DFT results

When beta-VTeO4 is calculated with r2SCAN+U, the shear modulus is 30 GPa and the modulus of elasticity is 71 GPa.
When Mn5V4O12 in C2/c, monoclinic is calculated with r2SCAN+U, the shear modulus is 56 GPa and the modulus of elasticity is 151 GPa.
We ran r2SCAN+U+rVV10 on Li4Sn3V5O16 in P1, triclinic and found that its shear modulus is 65 GPa and its modulus of elasticity is 170 GPa.
When Nb14S5 in Pnma, orthorhombic is calculated with r2SCAN meta-GGA, the shear modulus is 88 GPa and the modulus of elasticity is 230 GPa.
When MgAuGa in P-62m, hexagonal is calculated with r2SCAN meta-GGA, the shear modulus is 36 GPa and the modulus of elasticity is 94 GPa.
We ran r2SCAN meta-GGA on YAg4Al2 in I4/mmm, tetragonal and found that its shear modulus is 37 GPa and its modulus of elasticity is 98 GPa.
When Ca5Y3S8 in R-3m, rhombohedral is calculated with r2SCAN+rVV10, the shear modulus is 51.5 GPa and the modulus of elasticity is 126 GPa.
When TaNi2Te3 in P21/m is calculated with r2SCAN+rVV10, the shear modulus is 20 GPa and the modulus of elasticity is 51 GPa.
When CuMnO2 in C2/m, monoclinic is calculated with r2SCAN meta-GGA, the shear modulus is 45 GPa and the modulus of elasticity is 121 GPa.
When MnCoB3 in Cmcm, orthorhombic is calculated with r2SCAN meta-GGA, the shear modulus is 139 GPa and the modulus of elasticity is 352 GPa.
We ran r2SCAN meta-GGA on Ti2IrAl3 in P63/mmc, hexagonal and found that its shear modulus is 93 GPa and its modulus of elasticity is 232 GPa.
We ran r2SCAN meta-GGA on ScMo2O6 in P21/c and found that its shear modulus is 109 GPa and its modulus of elasticity is 281 GPa.
When Mn5Co6Ga in P-3m1 is calculated with r2SCAN meta-GGA, the shear modulus is 105 GPa and the modulus of elasticity is 265 GPa.
We ran r2SCAN+U on UMoO5 in Pcca and found that its shear modulus is 69 GPa and its modulus of elasticity is 181 GPa.
When BeAl2SiN4 in Pc, monoclinic is calculated with r2SCAN meta-GGA, the shear modulus is 152 GPa and the modulus of elasticity is 368 GPa.
When CeRhGe in Pnma, orthorhombic is calculated with r2SCAN meta-GGA, the shear modulus is 52 GPa and the modulus of elasticity is 133 GPa.
When La3Ta2N6 in I4/mmm, tetragonal is calculated with r2SCAN meta-GGA, the shear modulus is 91 GPa and the modulus of elasticity is 231 GPa.
We ran r2SCAN meta-GGA on Ca2Cu6P5 in I4/mmm, tetragonal and found that its shear modulus is 55 GPa and its modulus of elasticity is 142 GPa.
We ran r2SCAN+U on MnPtF6 in R-3, rhombohedral and found that its shear modulus is 21 GPa and its modulus of elasticity is 51 GPa.
When In4Sb3P in P-43m, cubic is calculated with r2SCAN+rVV10, the shear modulus is 24 GPa and the modulus of elasticity is 62 GPa.
We ran r2SCAN meta-GGA on TaMnCo4 in F-43m, cubic and found that its shear modulus is 82 GPa and its modulus of elasticity is 216 GPa.
When HfNb2C3 in P-3m1, trigonal is calculated with r2SCAN meta-GGA, the shear modulus is 211.7 GPa and the modulus of elasticity is 511 GPa.
We ran r2SCAN+rVV10 on GaAlSb2 in P-4m2, tetragonal and found that its shear modulus is 33 GPa and its modulus of elasticity is 84 GPa.
We ran r2SCAN meta-GGA on CaCu5-type LaNi5 and found that its shear modulus is 63 GPa and its modulus of elasticity is 165 GPa. Measurements on it find a shear modulus of 55.5 GPa (single crystal) and a Young's modulus of 162.8 GPa (0 K, resonant ultrasound).